First-principles data

With DFT-PBE, we obtain for Li₂O in Pn-3m an energy of formation of -1.58 eV per atom. As measured, Li2O (cubic, Fm-3m) has a formation enthalpy of -597.9 kJ/mol, or -2.066 eV/atom (298.15 K).

With DFT (r2SCAN), we obtain for NaAgO in I4/mmm a volume of 17.0 Å³ per atom. When it is measured, the volume is 17.43 Å³/atom (diffraction).

With DFT (r2SCAN), we obtain for MgCdTe₂ in P3m1 a hole mass (harmonic mean over directions) of 0.358 m_e.

With PET-OMAD-S+D3(BJ) (machine-learned potential), we obtain for HgMg₂SeTe₂ in P3m1 (biaxially strained by -1.2% in the (0001) plane) an energy relative to the unstrained cell of 1.718 meV/atom and a mean in-plane stress, positive in tension of -0.769 GPa.

Calculations on NbO₂ in I4₁/amd (+3% axial strain in the [001] direction) with MACE-MPA-0 (machine-learned potential) yield an energy relative to the unstrained cell of 6.105 meV/atom and a uniaxial stress, positive in tension of 5.263 GPa.

With DFT-PBEsol, we obtain for FePtNi in P3m1 (biaxially strained by +2% in the (0001) plane) a volume of 12.9 Å³ per atom.

Calculations on BePbF4 in Pnma with rev-vdW-DF2 (remark: doubtful) yield a hole mass (harmonic mean over directions) of 2.203 m_e.

Calculations on ScAlN2 in P-4m2 with DFT-PBEsol yield a volume of 12.3 Å³ per atom.

With DFT (LDA), we obtain for δ-TaN (remark: without LO-TO splitting) a top optical phonon of 420 cm⁻¹.

Calculations on Mg₂GeSiN₄ in Pc (+1.6% axial strain in the [100] direction) with DFT-PBEsol yield a lattice constant a of 5.166 Å, a lattice constant b of 6.518 Å, a lattice constant c of 5.371 Å, a density of 3.771 g/cm³, a mean distance to the nearest neighbour of 1.863 Å and a shortest distance from N to its first shell of neighbours of 1.753 Å.

With DFT (LDA), we obtain for TiCu in P-6m2 (3 GPa) a density of states within about 0.2 eV of the Fermi level of 1.119 states/eV per atom and a mean Fermi velocity of 2.814 10⁵ m/s.

With DFT-PBE, we obtain for PbSnPBi in R3m (2 GPa) a calculated band gap of 0.00 eV.